Experiment gives BaZrO3 (Pm-3m) an optical gap of 4.76 eV (assuming an indirect gap, at an unstated temperature, from a Tauc plot of transmission, on a single crystal). cubic BaZrO3 in #221 (-3% biaxial strain in the (110) plane) was studied in HSE06 hybrid DFT, where its theoretical bandgap equals 4.58 eV. AuGaOS in #14 was studied in M06-HF, where its theoretical bandgap equals 9.06 eV. ordered InP0.2As0.8 in #44 (+2.25% biaxial strain in the (100) plane) was studied in vdW-DF-cx, where its theoretical bandgap equals 0.00 eV. Ta4W in #87 was studied in DFT-LDA, where its V/N equals 16.9 Å³ per atom. Within HSE06 hybrid DFT, CaAgTeF in P4/nmm (remark: doubtful) is found to have a mh* (harmonic average over directions) of 0.618 m0. MnBeSe2 in P-4m2 (spins 120° spiral) was studied in DFT (PBEsol), where its highest spin magnetic moment among all atomic sites equals 4.077 μB and its E − E(FM start) equals -195.0 meV per Mn atom. Experimentally, unstrained PbO (Pbcm) has a volume of 19.08 Å³/atom (diffraction). orthorhombic PbO (-1.6% uniaxial strain along [001]) was studied in PET-OMAD-S+D3(BJ) (machine-learned potential), where its V/N equals 17.6 Å³ per atom. Within rev-vdW-DF2, Zr3S2Se2Te2 in P3m1 (P3m1 order with 18% unlike pairs) is found to have a N(E) within ~0.4 eV of EF of 0.553 states/eV per atom. Within r2SCAN meta-GGA, NiPt5Cu4 in #123 is found to have a magnetic moment per atom of 0.17 μB per atom. PtIrNiSi3 in #6 was studied in r2SCAN meta-GGA, where its theoretical bandgap equals 0.00 eV. Within AM05, Au3Cu2 in #166 is found to have a theoretical bandgap of 0.00 eV. HfSnSe4 in #2 (P-1 order with 50% unlike pairs) was studied in HSE06+D3(BJ), where its theoretical bandgap equals 1.14 eV.